Simulation summary

We ran r²SCAN, quasi-harmonic to first order on Ga3AlN4 in Pm and found that its α_V/3 at 300 K (r2SCAN) is 3.6 10⁻⁶/K, its average linear thermal expansion coefficient from 300 to 1000 K calculated with r2SCAN is 5.3 10⁻⁶/K, its thermodynamic Gruneisen parameter γ_th at T = 300 K from the r2SCAN meta-GGA is 0.85 and its r2SCAN thermal pressure coefficient at 300 K is 2.14 MPa/K.

When ikunolite (Bi4S3) in R-3m is calculated with r²SCAN+rVV10, the Λ_50 at 300 K (phonon BTE, r2SCAN) is 13.7 nm and the 4-phonon to total scattering rate ratio for heat-carrying modes (phonon BTE, r2SCAN, 300 K) is 14.0 %.

When Ruddlesden–Popper Ba3Sn2O7 is calculated with r²SCANh, the net magnetic moment μ is 0.00 μ_B/atom.

When hexagonal Zr2SiN in P63/mmc is calculated with linear response in PBEsol, the electron-phonon coupling constant is 0.59.

When cubic Ti2NbSn in Fm-3m is calculated with PBEsol, the modulus of elasticity in shear is 43 GPa and the Young's modulus E is 118 GPa.

We ran r2SCAN on tetragonal YbAgS2 in I41/amd (remark: the magnetic order is undecided) and found that its net magnetic moment μ is 0.17 μ_B/atom.

We ran Boltzmann equation in r²SCAN+rVV10, with Li's mass set to 2 on orthorhombic Li2MgH4 in Pbam (temperature: 300, mass of: Li, mass: 2.0) and found that its Tr(κ_ph)/3 at T = 300 K from the phonon Boltzmann equation at the r2SCAN level, with one atomic species assigned a different mass is 10.13 W/mK, its r2SCAN Boltzmann-transport lattice thermal conductivity κ_l along the best-conducting direction at 300 K after mass substitution on one element is 15.01 W/mK, its κ_lat along the lowest-conductivity axis (T = 300 K, BTE, r²SCAN, mass of one atomic species changed) is 7.49 W/mK, its ratio of maximum to minimum directional lattice thermal conductivity at 300 K from the Boltzmann transport equation with r2SCAN and an altered atomic mass for one element is 2.00, its mean phonon thermal conductivity of the isotopically pure crystal at 300 K from the Boltzmann transport equation in r2SCAN, with the mass of one element altered is 10.56 W/mK and its r²SCAN BTE mode-averaged phonon linewidth normalized by frequency at 300 K with mass substitution on one element is 5.24 %.

When huntite-type YGa3(BO3)4 in R32 is calculated with r²SCAN with independent particles and HSE06's gap, the reciprocal dispersive power is 66.8, the variation of the optical absorption onset with polarisation is 0.56 eV, the ion-clamped dielectric constant within the independent-particle approximation (IPA) is 3.13, the photovoltaic efficiency limit for an absorber thickness of 500 nm is 0.0 % and the α at λ = 589 nm is 0.00 per μm.

We ran anisotropic Eliashberg theory in r²SCAN on monoclinic Ca5Rh2 in C2/c and found that its anisotropic Eliashberg T_c (r2SCAN, with any spin-orbit correction) is 0.0 K.

When orthorhombic BaLu2O4 in Pnma is calculated with AMSET without the carriers' screening of phonons (r²SCAN's bands fitted to HSE06's, with spin-orbit coupling), the μ_e (AMSET, 900 K) is 5 cm² V⁻¹ s⁻¹, the peak n-type thermoelectric power factor S²σ at 900 K from AMSET is 2.8 μW/(cm K²), the AMSET-predicted Seebeck coefficient α at 900 K for 10¹⁹ cm⁻³ electron doping is -366 μV/K, the peak n-type ZT at 900 K with an assumed lattice thermal conductivity is 0.20, the AMSET-calculated n-type mobility at 900 K along the axis with the second-highest mobility is 3 cm² V⁻¹ s⁻¹ and the 1/τ_POP (electrons, pure crystal, 900 K) is 599.1 per ps.

We ran r²SCAN+rVV10 on Lu2(CN2)3 in R32 and found that its K_0 is 91 GPa.

When cubic Nb3Co in Pm-3n is calculated with r2SCAN (remark: the magnetic order is undecided), the net magnetic moment μ is 0.00 μ_B/atom.

When the (30-31) face of hexagonal Fe3AlSi2 in P6/mmm is calculated with r2SCAN, the surface energy γ is 2.01 J/m^2.

When the (101) face of tetragonal NiAl2 in I4/mmm (spin-unpolarized) is calculated with r2SCAN, the work function φ is 4.45 eV.

We ran HSE06 on monoclinic Sr2Hf3O8 in C2/m and found that its volume per atom is 15.2 A^3/atom.

When rhombohedral double perovskite Ba2BiSbO6 is calculated with r²SCANh, the formation enthalpy is -2.23 eV/atom.

When the (30-32) face of hexagonal HfCoGa in P-62m is calculated with r2SCAN, the work function φ is 4.18 eV.

When tetragonal Cd4Te2SeS in I-42m is calculated with derived from AMSET without the carriers' screening of phonons (r²SCAN's bands fitted to HSE06's, with spin-orbit coupling), and from the phonons' Boltzmann equation (r²SCAN+rVV10), the figure of merit zT at 600 K and optimal hole doping, with κ_l scaled from its 300 K value is 0.256.

When cubic magnesium telluride in F-43m (temperature: 300) is calculated with r²SCAN+rVV10, the phonon thermal conductivity along the c axis at 300 K from r2SCAN Boltzmann transport calculations is 15.23 W/mK.

We ran r2SCAN on hexagonal YTaB4 in P6/mmm and found that its crystallographic density D_x is 8.39 g/cm^3, its energy relative to competing phases is -51 meV per atom, its crystal binding energy relative to isolated atoms is 6.93 eV/atom and its density of states at the Fermi level is 0.15 per eV per atom.

When MgAl2GeN4 in I-42m is calculated with G0W0 with the Wannier-Mott model (from r²SCAN) (remark: with the binding by the Wannier-Mott model), the computed E_g^opt (G0W0+BSE) is 5.22 eV and the lowest G₀W₀-BSE excitation energy at Q = 0 is 5.22 eV.

When orthorhombic BaIn2Sb4 in Pnma is calculated with HSE06, the HSE06 Fermi surface complexity factor for electrons is 3.5, the HSE06 conduction-band effective mass in the light-mass direction is 0.10 mₑ, the m_e* (HSE06, heaviest direction) is 0.98 mₑ, the HSE06 minimum direct CB1–CB2 splitting near the CBM is 0.00 eV, the assured HSE06 conduction-band complexity factor is 3.5 and the assured HSE06 electron DOS effective mass is 0.53 mₑ.

We ran vdW-DF-cx on rhombohedral Bi4Te3S3 in R3m and found that its computed energy gap is 0.32 eV. When Bi2Te1.5S1.5 (alloy, R-3m) is measured, the band gap is 0.2 eV (ARPES at 10-80 K).

When Sc6OsO12 in R-3 is calculated with r2SCAN (remark: the magnetic order is undecided), the net magnetic moment μ is 0.11 μ_B/atom.